monoclinic arsenic(III) selenide in #12 (-2% biaxial strain in the (100) plane) was studied in PBE+D3(BJ) (remark: without LO-TO splitting), where its highest zone-center phonon frequency equals 247 cm⁻¹.
orthorhombic HgGeSe2 in #31 (-2.4% biaxial strain in the (001) plane) was studied in PBEsol, where its lattice constant a equals 3.822 Å, its lattice constant b equals 4.451 Å, its lattice constant c equals 10.72 Å, its density equals 7.854 g/cm³, its mean distance to the nearest neighbour equals 2.524 Å and its shortest distance from Se to its first shell of neighbours equals 2.469 Å.
Within PBE, orthorhombic indium monobismuthide in #71 (-1% uniaxial strain along [100]) is found to have a density of states within about 0.2 eV of the Fermi level of 0.446 states/eV per atom and a mean Fermi velocity of 11.68 10⁵ m/s.
monoclinic NiCu2Al in #10 (+1% biaxial strain in the (001) plane) was studied in MS2, where its density of states within about 0.2 eV of the Fermi level equals 0.456 states/eV per atom and its mean Fermi velocity equals 5.207 10⁵ m/s.
Within PBE+D3(BJ), trigonal ordered WS0.25Se1.75 in #156 (+2% biaxial strain in the (0001) plane) is found to have a lattice constant a of 3.325 Å, a lattice constant c of 25.20 Å, a density of 9.085 g/cm³, a mean distance to the nearest neighbour of 2.526 Å, a shortest distance from S to its first shell of neighbours of 2.438 Å and a longest distance from S to its first shell of neighbours of 2.438 Å.
tetragonal ordered Zr0.75Hf0.25O2 in #115 was studied in HSE06@PBE, where its theoretical smallest direct gap equals 6.181 eV.
cubic cobalt aluminum oxide in #227 was studied in LDA, where its largest spin moment on one atom equals 2.600 μB. In experiments on it, the ordered moment is 2.4 μB (spinel, powder, for Co, 1.6 K, zero-field 59Co NMR with measured hyperfine coupling).
rhombohedral ScZnInO4 in #160 was studied in r2SCAN, where its theoretical smallest direct gap equals 2.303 eV.
BaNiO3-type barium titanium trisulfide was studied in PBE, where its lattice constant a equals 6.811 Å, its lattice constant c equals 5.840 Å, its density equals 3.983 g/cm³ and its mean distance to the nearest neighbour equals 2.630 Å. As measured, it has a = 6.743, c = 5.832 Å (2H-BaNiO3 type).
Pb2SnTiS6 in Amm2 (at 4 GPa) was studied in LAK (remark: doubtful: so small a gap may close between the k-points), where its theoretical band gap equals 0.04 eV.
CrTaS4 in Cmmm was studied in PBE, where its density of states within about 0.2 eV of the Fermi level equals 0.382 states/eV per atom, its spin polarisation near the Fermi level equals 49.26 % and its largest spin moment on one atom equals 2.308 μB.
Within PBEsol, monoclinic WTeMo2O12 in #8 is found to have a shortest distance from W to its first shell of neighbours of 1.794 Å and a longest distance from W to its first shell of neighbours of 2.087 Å.
Within PBEsol, orthorhombic ordered Ge0.4Si0.6 in #44 (remark: doubtful: the gap is so narrow that the bands may be inverted) is found to have a mean electron effective mass of 0.26 electron masses.
Within LDA (VWN), tetragonal tungsten silicide is found to have a density of states within about 0.2 eV of the Fermi level of 0.085 states/eV per atom.
K2NiF4-type C2S (+1% biaxial strain in the (110) plane) was studied in PBEsol, where its volume equals 10.7 Å³ per atom. Experiment gives unstrained Ca2SiO4 (P21/c) a volume of 12.33 Å³/atom (diffraction).
Within revPBE, an atomically thin sheet of niobium disulphide is found to have a work function of 5.32 eV.
trigonal NbSiC2 in #156 was studied in PBE, where its density of states within about 0.4 eV of the Fermi level equals 0.368 states/eV per atom.
OsMnO4 in Cmmm was studied in PBEsol, where its density of states within about 0.2 eV of the Fermi level equals 0.519 states/eV per atom, its spin polarisation near the Fermi level equals -5.43 % and its largest spin moment on one atom equals 2.303 μB.
cubic MoTi2Al in #225 was studied in LDA, where its density of states within about 0.2 eV of the Fermi level equals 0.718 states/eV per atom, its mean Fermi velocity equals 3.153 10⁵ m/s, its shear modulus (Hill average) equals 45.81 GPa, its Young's modulus (Hill average) equals 126.0 GPa, its elastic constant C11 equals 225.3 GPa and its elastic constant C12 equals 140.9 GPa.
Within r2SCAN+D4, trigonal ordered Mg0.5Hg0.5Te in #156 (remark: without LO-TO splitting) is found to have a highest zone-center phonon frequency of 247 cm⁻¹.
tetragonal ordered In0.25Ga0.5Al0.25As in #115 (-3.6% uniaxial strain along [100]) was studied in PBEsol, where its energy relative to the unstrained cell equals 10.27 meV/atom and its uniaxial stress, positive in tension equals -3.869 GPa.
Ga7AlAs8 in P-4m2 was studied in HSE06@PBE, where its theoretical band gap equals 1.39 eV.
monoclinic ordered Cd0.25Zn0.75S0.25Te0.75 in #6 was studied in HSE06@PBE, where its theoretical smallest direct gap equals 1.511 eV.
Within PET-OMat-S (machine-learned potential), O3-NaScO2 (+4.5% biaxial strain in the (0001) plane) is found to have a volume of 12.9 Å³ per atom. Experimentally, unstrained NaScO2 (R-3m) has a volume of 11.77 Å³/atom (diffraction).
NbCo2 in Fd-3m (+0.5% biaxial strain in the (111) plane) was studied in PBEsol, where its lattice constant a equals 6.651 Å, its density equals 9.519 g/cm³, its mean distance to the nearest neighbour equals 2.478 Å, its shortest distance from Co to its first shell of neighbours equals 2.345 Å, its longest distance from Co to its first shell of neighbours equals 2.358 Å and its strain normal to the (111) plane equals -0.348 %. In experiments on unstrained NbCo2 (MgCu2 type, Fd-3m), a = 6.777 Å.
Bi2SbS3 in P-3m1 (at 1.5 GPa) was studied in LDA, where its volume equals 22.5 Å³ per atom.
monoclinic ordered Mg0.75Hg0.25F2 in #12 was studied in WC, where its shear modulus (Hill average) equals 32.80 GPa and its Young's modulus (Hill average) equals 85.56 GPa.
LaYAl2O6 in Imm2 was studied in r2SCAN, where its lowest optical phonon at the zone centre (negative if imaginary) equals 28.89 cm⁻¹.
tetragonal BaFCl in #129 was studied in PBE+D3, where its mean electron effective mass equals 0.63 electron masses.
Within PBE, sinoite (disilicon dinitride oxide) (-2.4% uniaxial strain along [100]) is found to have a mean electron effective mass of 0.47 electron masses.
Within PBE, tetragonal SnSrTi2O6 in #123 is found to have a density of 5.395 g/cm³, a mean distance to the nearest neighbour of 2.132 Å, a lattice constant a of 3.941 Å, a lattice constant c of 7.889 Å and a mean distance from the Sn site to its 12 nearest neighbours of 2.800 Å.
Within PBE, orthorhombic Ga5AlP6 in #21 is found to have a theoretical band gap of 1.61 eV.